Al2B3N4P (Imm2) | DFT-PBE | transverse speed of sound in a polycrystal: 7.298 km/s | elastic Debye temperature: 1157 K
HfGe2SiO8 (Pm), +1.6% biaxial strain in the (001) plane, other dimensions held | r2SCANh (remark: doubtful: it includes the strain energy of another functional's geometry) | energy relative to the unstrained cell: 17.33 meV/atom
Pb2RbCsCl6 (P4/mmm) | DFT-PBE | hole mass (harmonic mean over directions): 0.224 m_e
Pt2SnS6 (P-3m1) | PBE+D3(BJ) | lattice constant a: 3.601 Å | lattice constant c: 15.35 Å | density: 6.756 g/cm³ | mean distance to the nearest neighbour: 2.453 Å
CuPt-ordered GaInAs2, -0.5% (0001) biaxial strain | DFT-PBEsol | lowest optical phonon at the zone centre (negative if imaginary): 46.80 cm⁻¹
PbSb2O6-type SrSb2O6 (P-31m), -2% uniaxial strain along [0001] | PBE+D3(BJ) | mean electron effective mass: 0.40 electron masses
KF (Fm-3m) | DFT-PBE | volume: 19.9 Å³ per atom [experimental value: volume 19.11 Å³/atom (diffraction)]
GaInCl2Br2 (C2/m) | DFT (LDA) | volume: 24.8 Å³ per atom
CrBr3, sheet, strained +1% along both in-plane axes | DFT-PBE | electron affinity: 4.82 eV
SnSiO4 (Cmmm), ε_biax = +1.5% in the (001) plane, all other strains zero | hybrid DFT (HSE06) | theoretical smallest direct gap: 3.309 eV
Cd3Hg2Zn2Te7 (R3m), +0.75% biaxial strain in the (0001) plane | DFT-PBE | theoretical band gap: 0.00 eV
LiF (F-43m) | DFT (LDA) | density: 2.324 g/cm³ | mean distance to the nearest neighbour: 1.819 Å | lattice constant a: 4.201 Å | shortest distance from Li to another atom: 1.819 Å [experimental value: LiF (NaCl type, Fm-3m): density 2.64 g/cm³]
GaInS2, sheet | DFT-PBE (remark: doubtful) | electron affinity: 4.45 eV
HfSSe (P3m1), uniaxial strain ∥ [1-100]: -1.5% | rev-vdW-DF2 | theoretical smallest direct gap: 1.456 eV
Ni3CoFe2B6 (Amm2) | DFT (r2SCAN) (remark: doubtful: it includes the strain energy of another functional's geometry) | formation energy: -0.26 eV per atom
WHfO5 (Pmn21), uniaxial strain ∥ [001]: -0.5% | DFT-PBE | mean electron effective mass: 0.78 electron masses
SnMoS4 (P3m1), at 8 GPa | rev-vdW-DF2 | change in volume: -12.43 %
WSSe, sheet, strained -1.5% along both in-plane axes | DFT-PBEsol (remark: without LO-TO splitting) | highest zone-center phonon frequency: 425 cm⁻¹
Na5In3O4 (I4/mmm) | DFT-PBE | formation energy: -0.92 eV per atom
Ti2Fe4InAs (R-3m) | MACE-MPA-0 (machine-learned potential) | lowest optical phonon at the zone centre (negative if imaginary): 115.0 cm⁻¹
MnFeAs (P-62m), -2% biaxial strain in the (0001) plane | DFT-PBEsol | theoretical band gap: 0.00 eV
3C-SiC, -3% (001) biaxial strain | PBE+D3 (remark: without LO-TO splitting) | highest zone-center phonon frequency: 827 cm⁻¹ [experimental value: unstrained SiC (3C (zinc blende), F-43m): highest zone-centre phonon 797.5 cm⁻¹ (292 K, FTIR reflectance)]
HgCu4Zr4Ge (Cmmm) | SevenNet-0 (machine-learned potential) | lowest optical phonon at the zone centre (negative if imaginary): 30.86 cm⁻¹
AlGa4SbAs4 (I-4m2) | r2SCAN+D3(BJ) | volume: 23.6 Å³ per atom